Simulation summary

Crystal, Symmetry, System, Method, Calculated band-gap energy [eV], observed
CuZn₃Hg₂Mg₂S₈, Pm, -, PBEsol, 0.00, -
PtZrSSe₃, Cm, -, rev-vdW-DF2, 0.33, -
VTe₂, R3m, pressurized to 1 GPa, HSE06+D3(BJ), 0.00, -
SrLi2Y3S6, C2/m, -, r2SCAN, 0.00, -
W2VSnS8, Imm2, -2.25% biaxial strain in the (010) plane, PBEsol+DMFT, 0.00, -
C22H18O2, P-1, at 3 GPa, LDA, 1.77, -
Ga₂BAs₂Sb, P3m1, -, LDA, 0.00, -
Zn₂PbSrO₂S₂, P3m1, uniaxial strain ε = +2.4% along [112̄0], r2SCAN+rVV10, 2.62, -
CuZnTe2, P3m1, -, PBEsol, 0.00, -
CdZrO3, Pnma, -, B3PW91, 4.51, -
ScB₆As₇, R3, in the AlB₆As₇ lattice, GW (G0W0@HSE06), 1.90, -
Ta₂Sr₂O₇, Cmc2₁, +2% (001) biaxial strain, HSE06, 4.29, unstrained Ta2Sr2O7 (Cmcm): band gap = 4.6 eV (powder)
In₅Au₃Ag₃Pd, P3m1, in the PdNi₃Au₃In₅ lattice, HSE06, 0.00, -
Mn₇Pd₃, C2/m, -, HSE03, 0.00, -
Cu₃Ni₂Ru, Pm, -, HSEsol, 0.00, -
PdPtSn2S6, Cm, -, HSE06, 1.96, -
PtCo₂PdGe₂, Amm2, pressurized to 1.5 GPa, HSE06, 0.00, -
CoGaAl, P42/mmc, +2% uniaxial strain along [001], TM, 0.00, -
C₅H₄N₂O₃S₂, P1̄, -, LDA, 2.05, -
NbZrSe₂Te₂, P3̄m1, in the ZrTiSe₂Te₂ lattice, LDA, 0.00, -
cubic ScPb2TaO6, Fm-3m, -, DD-PBE0, 3.88, -
Cr₂P, Pnma, -, PBEsol+SOC, 0.00, -
AuAgCs₂Se₂, P6̄m2, -, vdW-DF3-opt1, 0.00, -
Ne, P63/mmc, at 8 GPa, B3PW91, 16.30, Ne (Fm-3m) at ambient pressure: band gap = 21.69 eV (experimental value quoted from Haensel et al.)
LaSi3, Pm-3m, -, HSE06, 0.00, -
HgLi₂SiSSe₃, Cm, "Cm-ordered, unlike-pair fraction 50%", HSE06, 2.77, -
Hf4Zr4Mo3WIr4, P-43m, -, r2SCAN, 0.00, -
ordered Mo₀.₂₅W₀.₇₅Te₂, Cc, -, HSE06+D3(BJ), 0.00, -
TaV₂C₂, C2/c, in the Zr₂TaC₂ lattice, WC, 0.00, -
AlPd₂Pt, P4/mmm, -, HSE06, 0.00, -
ordered Hf₀.₅Ti₀.₅O₂, P4/nmm, in the HfZrO₄ lattice, LAK, 1.71, "Hf0.5Ti0.5O2 (orthorhombic, Pbcn): optical gap = 3.42 eV (nanostructure, nanocrystalline sputtered film, allowed indirect transition, optical transmission)"
Na3Ba3As2Bi, P-62m, -, evGW0@r2SCAN, 1.59, -